Compound & Space group & System & Theory & Result & experiment \\
\hline
WMo$_3$SeTe$_7$ & P3m1, No. 156 & point defect Cr$_{\mathrm{Mo}}$ (site 3 of 3), 1-in-12 replacement & r²SCAN+rVV10 & lattice constant a 3.505 Å; mean distance from the doped site to its 6 nearest neighbours 2.641 Å; change in volume per atom -0.275 % & - \\
ordered Sn$_{0.75}$Ge$_{0.25}$ & P$\bar{4}$m2, No. 115 & (001) biaxial strain, ε$_∥$ = -1.6% & DFT (PBE) & lattice constant a 4.478 Å; lattice constant c 6.547 Å & - \\
In$_2$YAlN$_4$ & Pm, No. 6 & - & DFT (PBEsol) & lattice constant a 5.433 Å; lattice constant b 3.471 Å; lattice constant c 6.159 Å & - \\
KLiTe & P4/nmm, No. 129 & - & DFT (PBEsol) & lattice constant a 4.774 Å; lattice constant c 7.648 Å & a = 4.839 Å (Guinier X-ray powder diffraction) \\